Formula; Symmetry; experiment; Theory; Remark; Result
GaAl2N3; I-4m2; -; PBEsol on HSE06 bands+SOC; -; "mobility of holes parallel to the basal plane at T = 300 K 53.67 cm² V⁻¹ s⁻¹; c-axis hole mobility at 300 K 40.22 cm² V⁻¹ s⁻¹; hole mobility parallel to the applied stress at 300 K 40.22 cm² V⁻¹ s⁻¹; average μ_h normal to the stress axis at 300 K 53.67 cm² V⁻¹ s⁻¹"
GeSi3; P3m1; -; PBEsol on HSE06 bands+SOC; doubtful; "mobility of holes parallel to the basal plane at T = 300 K 4470 cm² V⁻¹ s⁻¹; c-axis hole mobility at 300 K 1941 cm² V⁻¹ s⁻¹; average hole mobility in the strained plane at 300 K 4470 cm² V⁻¹ s⁻¹; out-of-plane hole mobility at 300 K (normal to the strain plane) 1941 cm² V⁻¹ s⁻¹"
CaZrN2; R-3m; -; PBEsol on HSE06 bands+SOC; doubtful; "mobility of holes parallel to the basal plane at T = 300 K 191.9 cm² V⁻¹ s⁻¹; c-axis hole mobility at 300 K 98.66 cm² V⁻¹ s⁻¹; average hole mobility in the strained plane at 300 K 191.9 cm² V⁻¹ s⁻¹; out-of-plane hole mobility at 300 K (normal to the strain plane) 98.66 cm² V⁻¹ s⁻¹"
ordered Zr0.5Ti0.5S2; P-3m1, no. 164; -; PBEsol on HSE06 bands+SOC; doubtful; "mobility of holes parallel to the basal plane at T = 300 K 17.41 cm² V⁻¹ s⁻¹; average hole mobility in the strained plane at 300 K 17.41 cm² V⁻¹ s⁻¹"
ordered AlAs0.5Sb0.5; P-4m2, no. 115; -; PBEsol on HSE06 bands+SOC; -; "mobility of holes parallel to the basal plane at T = 300 K 618.5 cm² V⁻¹ s⁻¹; c-axis hole mobility at 300 K 388.7 cm² V⁻¹ s⁻¹; hole mobility parallel to the applied stress at 300 K 618.5 cm² V⁻¹ s⁻¹; average μ_h normal to the stress axis at 300 K 503.6 cm² V⁻¹ s⁻¹"
ScAl3N4; P3m1; -; PBEsol on HSE06 bands+SOC; -; "mobility of holes parallel to the basal plane at T = 300 K 45.76 cm² V⁻¹ s⁻¹; c-axis hole mobility at 300 K 44.44 cm² V⁻¹ s⁻¹; average hole mobility in the strained plane at 300 K 45.76 cm² V⁻¹ s⁻¹; out-of-plane hole mobility at 300 K (normal to the strain plane) 44.44 cm² V⁻¹ s⁻¹"
hexagonal ZnS; -; "ZnS (cubic, F-43m): hole mobility 0.001 m²/(V s) (298 K); ZnS (phase not stated): hole mobility 10 cm²/(V s) (300 K, high purity)"; PBEsol on HSE06 bands+SOC; -; "mobility of holes parallel to the basal plane at T = 300 K 41.38 cm² V⁻¹ s⁻¹; c-axis hole mobility at 300 K 28.41 cm² V⁻¹ s⁻¹; hole mobility parallel to the applied stress at 300 K 41.38 cm² V⁻¹ s⁻¹; average μ_h normal to the stress axis at 300 K 34.90 cm² V⁻¹ s⁻¹"
wurtzite CdSe; P63mc, no. 186; hole mobility 50 cm²/(V s) (300 K), hole mobility 40 cm²/(V s) (300 K, Hall mobility, Hall effect); PBEsol on HSE06 bands+SOC; -; "mobility of holes parallel to the basal plane at T = 300 K 40.67 cm² V⁻¹ s⁻¹; c-axis hole mobility at 300 K 33.43 cm² V⁻¹ s⁻¹; average hole mobility in the strained plane at 300 K 37.05 cm² V⁻¹ s⁻¹; out-of-plane hole mobility at 300 K (normal to the strain plane) 40.67 cm² V⁻¹ s⁻¹"